Simulation summary

Compound, Symmetry, Functional, Remark, Computed electronic band gap [eV], measured
RuBiO4, Pna2_1, DFT-HSE06, -, 1.39, -
Lu2Si2O7 (lutetium disilicate), C2/m, DD-r2SCANH with spin-orbit coupling, -, 8.21, "optical gap = 7.15 eV (10 K, exciton peak in synchrotron VUV luminescence excitation)"
MoMn2Ge, Fm-3m, DFT-PBEsol, -, 0.00, -
Ir2CoS5, P2_1/m, HSE06+D3, -, 1.98, -
CrAu2PtO6, Pn-3, r2SCAN+U, -, 0.66, -
Bi2Ra6O11, I-4, DFT-r2SCAN, -, 1.01, -
MgPdCu, Ama2, DFT-r2SCAN, -, 0.00, -
MoGa2O6, P2/c, DFT-r2SCAN, -, 2.65, -
Pd3Ni2, P4_132, DFT-r2SCAN, -, 0.00, -
OsAgSr3O6, R-3c, DFT-r2SCAN, -, 1.42, -
CuTi5, Fd-3m, DFT (LDA), -, 0.00, -
Cu2HoO4, C2/c, DFT-HSE06, 4f levels left out, 2.10, -
Ti2Cu2O5, P-1, DFT-r2SCAN, -, 0.73, -
Mn4HTe2Br3, P3m1, r2SCAN+rVV10, -, 0.77, -
MoNbAlO7, P2_1, HSE06+D3, -, 3.66, -
BeSi2O5, Ccc2, DFT-HSE06, -, 7.70, -